Calculated properties

Cl3CrIn (Cc, #9) / r²SCAN+U+rVV10 / volume 24.8 Å³ per atom
LaCoAs2 (P4/nmm), no spin / DFT (r2SCAN) / volume 19.9 Å³ per atom
Al2C2Li (P-3m1, #164) / DFT-PBE / volume 11.2 Å³ per atom
Ca3Ir4Si4 (I-43m, #217) / DFT-PBE / volume 18.9 Å³ per atom [observed: volume 18.55 Å³/atom (diffraction)]
TlPb3BiO5 (P4/nmm) / r²SCAN+rVV10 / volume 19.8 Å³ per atom
TlCuTe (P63/mmc) / r²SCAN+rVV10 / volume 27.1 Å³ per atom
CoF6K2V (I4/mmm, #139) / r²SCAN+rVV10 / volume 13.4 Å³ per atom
KPrSiS4 (P21) / DFT (r2SCAN) / volume 26.0 Å³ per atom
Rh2SnV (Fm-3m, #225) / DFT (r2SCAN) / volume 15.4 Å³ per atom [observed: volume 14.84 Å³/atom (diffraction)]
Ac2CoNpO6 (P21/c, #14) / DFT (r2SCAN) / volume 14.9 Å³ per atom
RbCo2H6 (Fd-3m) / DFT (r2SCAN) / volume 8.5 Å³ per atom
AgF8Sn (C2/m, #12) / DFT-PBE / volume 16.3 Å³ per atom
SSb3Zr5 (P63/mcm, #193) / DFT (r2SCAN) / volume 21.0 Å³ per atom
SmRuSi (P4/nmm) / DFT-PBE / volume 20.1 Å³ per atom [observed: volume 19.50 Å³/atom (diffraction)]
NOU (P42/mmc, #131) / DFT (r2SCAN) / volume 12.6 Å³ per atom
MnO6V2 (C2/c, #15) / r²SCAN+U / volume 14.0 Å³ per atom [observed: MnO6V2 (C2/m): volume 11.39 Å³/atom (diffraction)]